First-principles data

- 4H-zinc monosulfide (space group P6<sub>3</sub>mc, #186), under biaxial strain of +1% in the (11-20) plane, other dimensions fixed: Stillinger-Weber (force field) energy relative to the unstrained structure 1.963 meV atom⁻¹, half-trace of the in-plane stress tensor (compression negative) 1.541 GPa
- h-tungstia (space group P6/mmm, #191), +2.25% [1-100]/[0001] shear strain: PBEsol m<sub>e</sub>* 0.24 m_0 [measured: unstrained WO3 (P21/c): electron mass = 0.9 m_e (298 K, approximate value)]
- MoSi<sub>2</sub>Ta<sub>2</sub> (space group P4/mbm, #127): r2SCAN compression modulus 231 GPa
- CuO<sub>3</sub>Os (space group R-3, #148): PBEsol density of states N(E) averaged over approximately E<sub>F</sub> ± 0.2 eV 0.789 states/eV per atom
- Al<sub>4</sub>As<sub>2</sub>NP (space group P-4m2, #115): PET-MAD-S 1.6 (machine-learned potential) elastic constant C<sub>44</sub> 69.40 GPa, polycrystalline Poisson's ratio ν (Hill average) 0.242, estimated Vickers hardness (empirical correlation) 8.302 GPa, polycrystalline longitudinal elastic wave velocity v<sub>l</sub> 6.896 km s⁻¹, S-wave velocity of the polycrystalline material 4.023 km s⁻¹, θ<sub>D</sub> from the mean sound velocity 502.3 K
- BiHMgRa (space group P3m1, #156): r2SCAN θ<sub>D</sub> from the mean sound velocity 198.0 K
- LaScCu2O4 (space group P-3m1): r2SCAN VRH shear modulus G 27.46 GPa, Young's modulus (Voigt–Reuss–Hill average) 76.53 GPa, elastic constant C<sub>11</sub> 153.6 GPa, elastic constant C<sub>12</sub> 77.86 GPa, elastic constant C<sub>13</sub> 96.39 GPa
- PbS<sub>3</sub>Zr (space group Pm-3m, #221): r2SCAN (remark: doubtful) directionally averaged hole effective mass (harmonic mean) 0.784 m_0
- Fe<sub>5</sub>GeSn<sub>2</sub> (space group I4/mmm, #139): PBEsol density 9.473 g/cm³, average nearest-neighbor distance 2.560 Å, lattice parameter along the a axis 5.869 Å, lattice constant c 5.997 Å, ⟨d<sub>NN</sub>⟩ (Sn site, 8-fold coordination) 2.560 Å
- Cu<sub>2</sub>GeS<sub>6</sub>Sn (space group R3, #146): HSE12s theoretical band-gap energy 0.00 eV
- BPt<sub>2</sub> (space group P4/mmm, #123): revTPSS (remark: doubtful: it includes the strain energy of another functional's geometry) heat of formation -0.07 eV atom⁻¹
- NbSe<sub>6</sub>W<sub>2</sub> (space group Cm, #8): rev-vdW-DF2 volume per atom 20.9 A^3/atom
- AsNa<sub>2</sub>O<sub>4</sub>Tl (space group I-42m, #121), fixed Na<sub>2</sub>TlPO<sub>4</sub> cell: MS1 directionally averaged hole effective mass (harmonic mean) 1.173 m_0
- AgMnTe<sub>2</sub> (space group R3m, #160): SCAN (remark: not the ground state) density of states N(E) averaged over approximately E<sub>F</sub> ± 0.2 eV 0.343 states/eV per atom, mean Fermi speed 5.173 10⁵ m/s, electron spin polarization in an energy window around E<sub>F</sub> 98.63 %, max. atomic spin moment m<sub>s</sub> 3.959 μ_B
- CaLa<sub>2</sub>P<sub>4</sub>Ti (space group P2/m, #10): MACE-MPA-0 (machine-learned potential) VRH shear modulus G 43.27 GPa, Young's modulus (Voigt–Reuss–Hill average) 108.4 GPa, polycrystalline Poisson's ratio ν (Hill average) 0.253, polycrystalline longitudinal elastic wave velocity v<sub>l</sub> 5.456 km s⁻¹, S-wave velocity of the polycrystalline material 3.138 km s⁻¹, θ<sub>D</sub> from the mean sound velocity 364.2 K
- As<sub>5</sub>B<sub>2</sub>Ga<sub>2</sub>In (space group Imm2, #44): MACE-MPA-0 (machine-learned potential) VRH shear modulus G 29.49 GPa, Young's modulus (Voigt–Reuss–Hill average) 76.25 GPa, polycrystalline Poisson's ratio ν (Hill average) 0.293, estimated Vickers hardness (empirical correlation) 4.453 GPa, polycrystalline longitudinal elastic wave velocity v<sub>l</sub> 4.356 km s⁻¹, S-wave velocity of the polycrystalline material 2.358 km s⁻¹
- Pt3In2 (space group P63/mmc), +3.6% shear strain between [0001] and [11-20]: PBEsol theoretical band-gap energy 0.00 eV [measured: unstrained Pt3In2 (P63/mmc): band gap = 0 eV (a metal, no gap)]
- F<sub>6</sub>NbV (space group I4/mmm, #139), (110) plane strained biaxially by +2%: r2SCAN total magnetic moment per atom 0.00 μB/atom
- ZnTi2O4 (space group Cmcm): PBEsol volume per atom 9.7 A^3/atom
- C<sub>2</sub>Nb<sub>3</sub>Sn<sub>2</sub>Ti (space group P3m1, #156): r2SCAN density of states N(E) averaged over approximately E<sub>F</sub> ± 0.2 eV 0.462 states/eV per atom, VRH shear modulus G 86.09 GPa, Young's modulus (Voigt–Reuss–Hill average) 218.9 GPa, elastic constant C<sub>11</sub> 254.0 GPa, elastic constant C<sub>12</sub> 86.80 GPa, elastic constant C<sub>13</sub> 122.6 GPa
- As<sub>2</sub>C<sub>2</sub>F<sub>12</sub>N<sub>2</sub>Te<sub>4</sub> (space group P2<sub>1</sub>/c, #14), under 1 GPa pressure: rVV10 m<sub>e</sub>* 1.46 m_0
- Mn6SiGeC2 (space group I-42m), +3% biaxial strain in the (001) plane: r2SCAN+rVV10 density of states N(E) averaged over approximately E<sub>F</sub> ± 0.2 eV 0.459 states/eV per atom, electron spin polarization in an energy window around E<sub>F</sub> -10.09 %, max. atomic spin moment m<sub>s</sub> 3.159 μ_B, energy relative to the unstrained structure 25.19 meV atom⁻¹, half-trace of the in-plane stress tensor (compression negative) 10.65 GPa
- Fe<sub>3</sub>SiW<sub>2</sub> (space group P6<sub>3</sub>/mmc, #194), parallel magnetic moments: LDA volume per atom 11.8 A^3/atom
- Fe<sub>2</sub>GaLa (space group P6<sub>3</sub>/mmc, #194), fixed LaFe<sub>2</sub>Si cell: HSE06 theoretical band-gap energy 0.00 eV
- LaNi (space group P63/mmc): PBEsol volume per atom 22.2 A^3/atom
- HP1-SiS2 (space group P21/c): rev-vdW-DF2 directionally averaged hole effective mass (harmonic mean) 1.407 m_0
- Hg<sub>4</sub>S<sub>2</sub>SeTe (space group P3m1, #156): Stillinger-Weber (force field) (remark: without LO-TO splitting) maximum zone-center phonon frequency (no LO-TO splitting) 336 1/cm
- Co2RhAl (space group P4/mmm): MACE-MPA-0 (machine-learned potential) elastic constant C<sub>11</sub> 189.0 GPa, elastic constant C<sub>12</sub> 204.2 GPa, elastic constant C<sub>13</sub> 133.2 GPa, elastic constant C<sub>33</sub> 196.9 GPa, elastic constant C<sub>44</sub> 108.3 GPa
- PdPtB (space group Cm): HSE06 (remark: doubtful: it includes the strain energy of another functional's geometry) ΔE relative to the Pmn21 configuration -0.554 meV atom⁻¹
- hexagonal iron monogermanide (space group P6/mmm, #191): LDA total magnetic moment per atom 0.55 μB/atom [measured: FeGe (B20, P213): saturation moment per atom = 0.5 μB (bulk, field-saturated helimagnet)]
- CuHfSn (space group P6<sub>3</sub>/mmc, #194): RPA@r2SCAN relative energy vs. the P63mc polymorph 8.82 meV atom⁻¹
- In2Tl2Al3Sb7 (space group R3m): SevenNet-0 (machine-learned potential) heat of formation -0.07 eV atom⁻¹